First-principles data

- Ta₃Ge₅Si (0 0 1) surface (space group C2), 20.3-Å-thick slab: PBEsol work function Φ 4.73 eV
- Fe₂PtPd (1 1 0) surface (space group Pmmm), 8.7-Å-thick slab: MACE-MPA-0 (machine-learned potential) surface energy γ 1.65 J/m²
- Zr₂Sn₂S₄TeSe₃, 2D form: PBE (remark: doubtful) work function Φ 5.78 eV
- SiGe (space group Pmma): PBE ΔH_f 0.02 eV/atom
- Ti₂Mo₂CN (1 0 0) surface (space group I4̄m2), 6.3-Å-thick slab: PET-OMAD-S (machine-learned potential) surface energy γ 2.12 J/m²
- ZrMoN2 (space group P-6m2), neutral O interstitial, 32-atom cell, from the pure elements: PBEsol energy of formation -1.27 eV
- FeCoMn2 (space group F-43m), (110) surface, 4.0 Å film: PBE work function Φ 4.42 eV
- lutetium niobate (0 0 1) surface (space group P2/c), 5.2-Å-thick slab: PBE IP 7.37 eV
- GaAlWO₆ (1 0 0) surface (space group P4̄2₁m), 6.9-Å-thick slab: PBE0@PBE IP 9.41 eV
- PtNiSi₂ (1 1 0) surface (space group P4mm), 4.6-Å-thick slab: WC (remark: doubtful: it includes the strain energy of another functional's geometry) surface energy γ 1.10 J/m²
- silicon phosphide (space group C2/m): LDA computed lowest direct band-gap energy E_dir 0.936 eV [experimental value: SiP (Cmc21): band gap 1.71 eV]
- PtPdGeSi (1 0 0) surface (space group Pmn2₁), 8.9-Å-thick slab: PW91 work function Φ 4.77 eV
- In₂GaAs₃ (112̄0) surface (space group P3m1), 8.6-Å-thick slab: HSE06 IP 5.35 eV
- nonacobalt octasulfide (space group I4/mmm), neutral Co antisite on the S site (4-fold site), S-rich limit, 34-atom supercell: r2SCAN+rVV10 (remark: doubtful: it includes the strain energy of another functional's geometry) energy of formation 5.23 eV
- Ni2PdSb4 (space group C2/m), (001) surface, 10.6 Å film: PBEsol work function Φ 4.58 eV
- WMoTe₄ (space group P6̄m2), Sb atom occupying a Te lattice site (next to 3 W), +1% (0001) epitaxial strain, dopant fraction 1/16: vdW-DF-C09 (remark: doubtful: it includes the strain energy of another functional's geometry) substitution energy 1.10 eV